DFT results

LDA predicts that lanthanum ruthenium aluminum oxide (La₂RuAlO₆) in P4/mmm, tetragonal (external pressure of 8 GPa) has a change in volume of -3.221 %.
PET-OMAD-S (machine-learned potential) gives AgPb₄Se₄S₄ in R3m, rhombohedral a shear modulus (Hill average) of 8.03 GPa, a Young's modulus (Hill average) of 22.30 GPa, an elastic constant C11 of 49.20 GPa, an elastic constant C12 of 27.84 GPa, an elastic constant C13 of 23.78 GPa and an elastic constant C33 of 49.29 GPa.
rev-vdW-DF2+U gives ZnCdO2 in P4/mmm (+2.4% biaxial strain in the (100) plane) a volume of 11.9 Å³ per atom.
PET-OMat-S (machine-learned potential) gives TaNbMoSi6 in P2 (remark: without LO-TO splitting) a top optical phonon of 412 cm⁻¹.
HSE06@PBE predicts that tungsten molybdenum selenide (WMoSe₄) in Pmma, orthorhombic has a calculated band gap of 1.21 eV. Measurements on Mo0.5W0.5Se2 (monolayer, P63/mmc) find an optical gap of 1.57 eV (monolayer, 300 K, photoluminescence).
PBEsol gives magnesium cadmium zinc oxide (Mg₂CdZn₂O₅) in Imm2, orthorhombic a volume of 12.6 Å³ per atom.
PET-MAD-S 1.6 (machine-learned potential) gives GaBP₂ in R3m, rhombohedral a bulk modulus of 112 GPa.
PBE gives K₃RbSeTe₄ in Imm2, orthorhombic (remark: doubtful) a mean electron mass of 1.09 electron masses.
r2SCAN predicts that GeSiO₄ in Cmmm, orthorhombic has a mean electron mass of 0.36 electron masses.
PBE+D3(BJ) predicts that Ga₂SeS in P3m1, trigonal (+3% uniaxial strain parallel to [11̄00]) has a mean transverse strain of -0.696 %.
LAK gives paraelectric SnPS₃ (+1.5% equibiaxial strain in (001)) a calculated smallest direct gap of 2.473 eV.
CHGNet 0.3.0 (machine-learned potential) gives tantalum molybdenum carbide (Ta₄MoC₅) in R3̄m, rhombohedral (+0.75% equibiaxial strain in (101̄0)) a volume of 11.2 Å³ per atom.
LDA predicts that Pd2Au2In3Sn in Amm2 has an energy of formation of -0.35 eV per atom.
PBEsol predicts that yttrium scandium gallium nitride (Y₂ScGaN₄) in R3̄m, rhombohedral (-1.5% uniaxial strain parallel to [11̄00]) has a volume of 12.2 Å³ per atom.
PBEsol predicts that L12 NbRu3 in Pm-3m has a density of states within about 0.2 eV of the Fermi level of 1.102 states/eV per atom, a mean Fermi velocity of 4.840 10⁵ m/s, a shear modulus (Hill average) of 148.0 GPa, a Young's modulus (Hill average) of 380.7 GPa, an elastic constant C11 of 435.9 GPa and an elastic constant C12 of 227.7 GPa.
PET-MAD-S 1.6 (machine-learned potential) predicts that L10 PdZn (+1.6% uniaxial strain parallel to [001]) (remark: without LO-TO splitting) has a top optical phonon of 199 cm⁻¹.
PBEsol gives zirconium titanium silicide (ZrTiSi₂) in Pmc2₁, orthorhombic (+1% uniaxial strain parallel to [001]) a lattice constant a of 3.687 Å, a lattice constant b of 5.129 Å, a lattice constant c of 6.807 Å, a density of 5.037 g/cm³, a mean distance to the nearest neighbour of 2.529 Å and a shortest distance from Si to its first shell of neighbours of 2.418 Å.
MACE-MPA-0 (machine-learned potential) predicts that hafnium nickel germanide (Hf₄Ni₇Ge₆) in Im3̄m, cubic (+1.6% uniaxial strain parallel to [001]) has a volume of 14.6 Å³ per atom.
LDA predicts that VSe in Cmcm (at 4 GPa) has a net moment of 0.00 μB per atom.
PBE gives HgMg₃S₃Se in P3m1, trigonal a hole mass (harmonic mean over directions) of 0.337 m_e, a shear modulus (Hill average) of 17.25 GPa, a Young's modulus (Hill average) of 46.51 GPa, an elastic constant C11 of 75.88 GPa and an elastic constant C12 of 42.74 GPa.
PET-OMat-S (machine-learned potential) gives ScV₂N₂Br in P6̄m2, hexagonal an energy of formation of -0.96 eV per atom.
PBEsol predicts that In₂GaN₂Sb in P3m1, trigonal has a density of states within about 0.2 eV of the Fermi level of 0.237 states/eV per atom.
PBE gives hafnium titanium oxide (HfTiO₄) in Pc, monoclinic (+1.2% uniaxial strain parallel to [010]) a mean transverse strain of -0.396 %.
PBE gives W₄MoCAs₄ in P3m1, trigonal ((112̄0) biaxial strain, ε_∥ = -2.25%, ε_⊥ = 0) a density of states within about 0.2 eV of the Fermi level of 0.437 states/eV per atom, an energy relative to the unstrained cell of 27.51 meV/atom and a mean in-plane stress, positive in tension of -13.97 GPa.
PBE gives hafnium niobium oxide (HfNbO₄) in I4₁/a, tetragonal (remark: doubtful: it includes the strain energy of another functional's geometry) an energy of formation of -2.83 eV per atom.
LDA gives a sheet of MoSSe a lowest optical phonon at the zone centre (negative if imaginary) of 124.7 cm⁻¹.
PBEsol gives Pb₂Si₆CGe₇ in P3m1, trigonal (external pressure of 1.5 GPa) a lattice constant a of 3.877 Å, a lattice constant c of 26.32 Å, a density of 5.348 g/cm³, a mean distance to the nearest neighbour of 2.338 Å, a shortest distance from C to its first shell of neighbours of 1.896 Å and a longest distance from C to its first shell of neighbours of 1.896 Å.
PBE gives InGaS3 in C2/m (-1% biaxial strain in the (100) plane) a lattice constant a of 17.17 Å, a lattice constant b of 3.760 Å, a lattice constant c of 7.149 Å, a density of 4.122 g/cm³, a mean distance to the nearest neighbour of 2.358 Å and a shortest distance from Ga to its first shell of neighbours of 2.293 Å.
MACE-MPA-0 (machine-learned potential) predicts that Cd₂MoSiO₆ in Fm3̄m, cubic has a shear modulus (Hill average) of 48.88 GPa, a Young's modulus (Hill average) of 135.4 GPa, an elastic constant C11 of 265.5 GPa, an elastic constant C12 of 161.9 GPa, an elastic constant C44 of 47.01 GPa and a Poisson's ratio (Hill average) of 0.385.
PBE+D3(BJ) predicts that lithium bismuth iodide (LiBiI₄) in Imma, orthorhombic (remark: doubtful) has a hole mass (harmonic mean over directions) of 0.787 m_e.
GFN1-xTB (tight binding) predicts that C₂GeSi in C2/m, monoclinic (external pressure of 3 GPa) has a density of states within about 0.2 eV of the Fermi level of 0.197 states/eV per atom.
rev-vdW-DF2 gives hafnium platinum selenide (HfPtSe₄) in C2/m, monoclinic (-2% equibiaxial strain in (100)) a volume of 23.0 Å³ per atom.